At the LDA level, a two-dimensional crystal of ordered InTe0.5Se0.5 shows a CBM effective mass of 0.37 m0.

According to LDA, tetragonal NbCrN2 in P4/mmm (-3% uniaxial deformation along [100]) has a density of electronic states g(E) within roughly 0.2 eV on either side of the Fermi level of 0.456 states/eV per atom, a mean Fermi velocity ⟨v_F⟩ of 5.843 10⁵ m/s, a spin polarization near the Fermi level of 0.94 % and a largest local magnetic moment (spin contribution) of 1.951 μB.

At the LDA level, Al3B5N8 in P3m1 shows a ΔE_f of -0.75 eV atom⁻¹.

According to Stillinger-Weber (force field), hexagonal CdTe (remark: without LO-TO splitting) has a top zone-centre optical mode of 204 1/cm. As measured, CdTe (F-43m) has a highest zone-centre phonon of 141 cm⁻¹ (Raman scattering).

According to PBEsol, tetragonal CdSnO2 in I4mm has a computed E_g (direct) of 0.879 eV.

At the PBEsol level, ScInGa2O6 in R3 (+1.6% biaxial strain in the (0001) plane) shows a computed E_g (direct) of 2.651 eV.

At the PBE level, tetragonal PbSnSeTe in P4/mmm shows a lattice constant a of 4.480 angstrom, a c of 6.303 angstrom, a mass density of 6.989 g/cm³ and an average nearest-neighbor distance of 3.151 angstrom.

According to MACE-MPA-0 (machine-learned potential), monoclinic GaAl2BP4 in Pm (-2% biaxial strain parallel to (001)) has an elastic strain energy of 5.475 meV per atom and an average in-plane stress (tensile positive) of -2.372 GPa.

According to r²SCAN, Mo3Ir in Pmm2 has a computed bandgap of 0.00 eV. In the lab, Mo3Ir (Pm-3n) shows a band gap of 0 eV (a metal, no gap).

At the PBEsol level, trigonal Fe3Co10Ni in P3m1 shows a net magnetic moment μ of 1.63 μB per atom.

At the GFN1-xTB (tight binding) level, monoclinic ordered PbS0.25Se0.5Te0.25 in C2/m (+2% uniaxial deformation along [010]) shows an elastic strain energy of 2.120 meV per atom and an axial stress under uniaxial loading (tensile positive) of 1.298 GPa.

At the PBEsol0 level, tetragonal ScSi2VO8 in I-4m2 shows a computed bandgap of 3.06 eV.

According to r²SCAN, CaCu5-type LaNi5 in P6/mmm has a density of electronic states g(E) within roughly 0.2 eV on either side of the Fermi level of 0.688 states/eV per atom, a spin polarization near the Fermi level of -56.37 % and a largest local magnetic moment (spin contribution) of 0.431 μB.

According to PET-OMat-S (machine-learned potential), raspite (PbWO4) in P2_1/c (+0.5% uniaxial deformation along [100]) has a volume per atom of 16.0 Å³/atom. Measurements on unstrained PbWO4 (P21/c) find a volume of 14.89 Å³/atom (diffraction).

According to GFN1-xTB (tight binding), trigonal ordered BiTe0.5Se0.5 in P3m1 (-1% biaxial strain parallel to (0001)) has a volume per atom of 28.6 Å³/atom.

According to WC, monoclinic Nb3V3S8 in Pm (remark: doubtful: it includes the strain energy of another functional's geometry) has a ΔE_f of -1.24 eV atom⁻¹.

According to PBE+D3(BJ), hexagonal FeVS2Se2 in P-6m2 has a density of electronic states g(E) within roughly 0.2 eV on either side of the Fermi level of 0.508 states/eV per atom, a spin polarization near the Fermi level of -34.37 % and a largest local magnetic moment (spin contribution) of 1.357 μB.

According to PBE, monoclinic ordered Mg0.5Zn0.5O in Pm has a computed E_g (direct) of 1.682 eV. Measurements on Mg0.5Zn0.5O (alloy, P63mc) find a band gap of 4.5 eV (film).

According to LDA, YGa2AlN4 in Pm (-1.6% biaxial strain in the (001) plane) has a lattice constant a of 5.129 angstrom, a unit cell dimension b of 3.225 angstrom, a c of 5.847 angstrom, a mass density of 5.346 g/cm³, an average nearest-neighbor distance of 1.920 angstrom and a minimum distance from Y to its nearest neighbors of 2.112 angstrom.

According to PBEsol, tetragonal Hg2CdSeTe2 in I-4m2 has a volume per atom of 32.6 Å³/atom.

At the CHGNet 0.3.0 (machine-learned potential) level, orthorhombic TlCu2TaS4 in Ama2 (+2.4% biaxial strain parallel to (001)) shows an elastic strain energy of 2.178 meV per atom and an average in-plane stress (tensile positive) of 0.538 GPa.

According to WC, monoclinic ordered Zr0.5Hf0.5Si2 in C2/m has a density of electronic states g(E) within roughly 0.4 eV on either side of the Fermi level of 0.288 states/eV per atom.

According to r²SCAN, tetragonal VRh2O6 in P4_2/mnm has a net magnetic moment μ of 0.00 μB per atom.

According to HSEsol, a two-dimensional crystal of CaCdCl4 has an electron affinity χ of 3.43 eV.

According to HSE06@PBE, AlB5P6 in Cm (+1.6% uniaxial strain along [100], other dimensions held) has a computed bandgap of 1.81 eV.

At the PBE level, monoclinic Fe2Pt3Ni in P2/m (under +1.5% shear between [001] and [010]) shows an average nearest-neighbor distance of 2.652 angstrom, a minimum distance from Ni to its nearest neighbors of 2.673 angstrom and a longest Ni bond length in the first coordination shell of 2.726 angstrom.

At the PW91 level, orthorhombic GaB2As3 in Imm2 (biaxially strained by +1% in the (001) plane, cell otherwise fixed) shows a reciprocal of the direction-averaged inverse hole effective mass of 0.195 m0.

At the PBE level, tetragonal LaPd2Si2 in I4/mmm shows a density of electronic states g(E) within roughly 0.2 eV on either side of the Fermi level of 0.519 states/eV per atom, an orientationally averaged unscreened plasma frequency of 5.015 eV, an intraband plasma energy for polarisation parallel to the basal plane of 4.352 eV, a c-axis Drude plasma frequency of 6.130 eV, a bulk resistivity × MFP, directional mean of 12.28 10⁻¹⁶ Ω m² and a ρλ figure of merit for basal-plane transport of 15.66 10⁻¹⁶ Ω m².

According to SCAN, defect chalcopyrite ZnGa2Se4 in I-4 (under +1.5% shear between [110] and [001]) has a computed E_g (direct) of 1.918 eV. Measurements on unstrained ZnGa2Se4 (defect chalcopyrite, I-4) find a band gap of 2.2 eV (298 K, approximate).

At the r²SCAN level, trigonal Li3AgCr2F12 in P-3 shows a largest local magnetic moment (spin contribution) of 2.060 μB.

According to PBEsol, cubic Ba2FeTeO6 in Fm-3m has a net magnetic moment μ of 0.41 μB per atom.

At the LDA level, SrO in Fm-3m (on the lattice of BaO) shows a reciprocal of the direction-averaged inverse hole effective mass of 0.847 m0.